Calculated properties

DFT (LDA) predicts that VBC(11-20) (space group P-6m2, no. 187) (thickness t = 4.1 Å) has a surface energy σ of 2.2 J m⁻². PBE+D3(BJ) gives an ultrathin sheet of tantalum(IV) selenide (space group P6_3/mmc, no. 194) (2 monolayers) a work function of 5.4 eV. As measured, TaSe2 (P63/mmc) has a work function of 5.5 eV (film, 4 layers, in-situ ultraviolet photoemission). DFT (r2SCAN) predicts that the (0001) surface of β-MoSi2 (space group P6222) (6.6 Å film) has a work function of 4.1 eV. In the lab, MoSi2 (I4/mmm) shows a work function of 4.73 eV. DFT (r2SCAN) predicts that a neutral V_Al center (site 2 of 3) in In3Al3As2Sb4 (space group P3m1, no. 156) (48-atom simulation cell) has a mean radial displacement of the defect's first coordination shell (positive outward) of -0.130 Å and a maximum host-atom displacement of 0.432 Å.